Simulation summary

MS2 gives RuNi2Ge [#225] (remark: doubtful) a spin polarisation near the Fermi level of -37.26 % and a largest spin moment on one atom of 0.534 μB.

DFT-PBE gives RuTiBa2O6 [#123] (remark: doubtful) a spin polarisation near the Fermi level of 22.12 % and a largest spin moment on one atom of 0.472 μB.

DFT (r2SCAN) predicts that Cr4HfC5 [#166] has a spin polarisation near the Fermi level of 43.70 % and a largest spin moment on one atom of 1.808 μB.

PBE+U predicts that NbIr2VO8 [#6] has a spin polarisation near the Fermi level of 2.79 % and a largest spin moment on one atom of 1.670 μB.

DFT-PBEsol predicts that FeAuSe2 [#38] has a spin polarisation near the Fermi level of -41.83 % and a largest spin moment on one atom of 2.928 μB.

PBEsol+U gives VLuO3 [#221] (on the lattice of PrVO3) (remark: doubtful) a spin polarisation near the Fermi level of 26.44 % and a largest spin moment on one atom of 0.537 μB. Measurements on unstrained VLuO3 (Pnma) find an ordered moment of 1.2 μB (single crystal, for V, single-crystal neutron diffraction and spherical neutron polarimetry).

DFT-PBEsol gives VPtSi [F-43m] (on the lattice of VCoSi) (remark: doubtful) a spin polarisation near the Fermi level of 22.86 %.

DFT (r2SCAN) predicts that cubic perovskite barium ruthenate (on the lattice of BaFeO3) has a spin polarisation near the Fermi level of -43.30 %.

DFT (LDA) predicts that Pd6FeMn [#225] (on the lattice of MnFeNi6) (remark: doubtful) has a spin polarisation near the Fermi level of 3.40 %.

DFT (r2SCAN) gives an isolated sheet of VPBr (+2% biaxial strain in its plane) (remark: doubtful) a spin polarisation near the Fermi level of -40.18 %.

DFT (r2SCAN) predicts that an isolated sheet of vanadium ditelluride has a spin polarisation near the Fermi level of 63.93 %.

SCAN predicts that NbVO4 [#65] (remark: doubtful: differences from other cells or methods may come from unequal k-meshes, smearings or other settings) has a spin polarisation near the Fermi level of 81.78 %.

DFT-PBE predicts that cubic CoMnLa2O6 (remark: doubtful) has a spin polarisation near the Fermi level of -84.68 %.

DFT (r2SCAN) gives Sr2ScReO6 [Fm-3m] (+1.5% biaxial strain in the (001) plane) (remark: doubtful) a spin polarisation near the Fermi level of 99.56 % and a largest spin moment on one atom of 1.560 μB.

DFT (r2SCAN) gives Ru2CaSrO6 [#121] (-2.4% biaxial strain in the (001) plane, other dimensions held) a spin polarisation near the Fermi level of -96.70 %, a largest spin moment on one atom of 1.417 μB, an energy relative to the unstrained cell of 19.94 meV/atom and a mean in-plane stress, positive in tension of -11.36 GPa.

DFT-PBEsol predicts that Fe2Ni [P-3m1] (-0.75% biaxial strain in the (10-10) plane) (remark: doubtful) has a spin polarisation near the Fermi level of -46.52 %.